Calculations on Nb5Cu4Si4 [I4/m, #87] (temperature: 1600) with PET-MAD, by classical dynamics at 300 K yield a linear CTE at 300 K (MD, universal potential) of 8.6 ppm/K.
With r2SCAN+U+rVV10, we obtain for double perovskite Gd2ZnTiO6 a shear modulus of 79 GPa and an elastic modulus (E) of 207 GPa.
Calculations on Ag8MnGa7O16 [C2/m, #12] with r²SCAN yield a volume per atom of 12.0 Å^3/atom.
With GGA-PBEsol, we obtain for lead sesquioxide [P21/c, #14] (compare: mixture) a V_PBEsol of 15.44 Å^3/atom and an energy of formation ΔE_f (GGA-PBEsol) of -1.000 eV atom⁻¹. In the lab, Pb2O3 (P21/c) shows a volume of 15.28 Å³/atom (diffraction) and a formation enthalpy of -491.7 kJ/mol (298 K).
Calculations on a Cu interstitial in BiSb3Te6 [R-3m, #166] with a hydrogen-like model (on r2SCAN+rVV10's band mass) (remark: a hydrogen-like estimate) yield a donor transition level below the conduction band minimum of 0.00 eV and a deepest defect energy level (above the VBM or below the CBM, whichever is closer) of 0.00 eV.
Calculations on Ag2Al2Te3Se [C2, #5] (face: (1 1 -1)) with a search for surface states (r2SCAN+rVV10) (remark: may differ on a face or cut of like energy) yield a calculated energy range of the band gap covered by surface states of 0.00 eV, a calculated extent of occupied surface states into the band gap of 0.00 eV and a calculated extent of unoccupied surface states into the band gap of 0.00 eV.
With r²SCAN, we obtain for ScNi [Pm-3m] a crystallographic density D_x of 5.53 g/cm³, a ΔE vs. competing phases of -48 meV per atom, an E_coh per atom of 4.81 eV atom⁻¹ and a density of states at the Fermi level of 0.65 per eV per atom.
Calculations on BaSrO2 [R-3m] with r²SCAN yield a formation energy of -2.85 eV atom⁻¹.
With r2SCAN+rVV10, we obtain for Dy3CuSnSe7 [P63, #173] a crystallographic density D_x of 7.11 g/cm³ and a ΔE vs. competing phases of 13 meV per atom. As measured, it has a density of 7.1505 g/cm³ (hexagonal, calculated from lattice parameters).
Calculations on Cr5Si [Cmmm, #65] (no spin) with r²SCAN yield a crystallographic density D_x of 7.06 g/cm³, an E_coh per atom of 3.65 eV atom⁻¹ and a density of states at the Fermi level of 0.348 per eV per atom.
Calculations on the (100) surface of NiSbTe [P213, #198] (sites: 2) with RPA, on RPBE's structures yield a RPA adsorption energy of CO of -0.57 eV.
Calculations on Zn8MnTa15N32 [P1] with r²SCAN yield a calculated E_gap of 0.00 eV.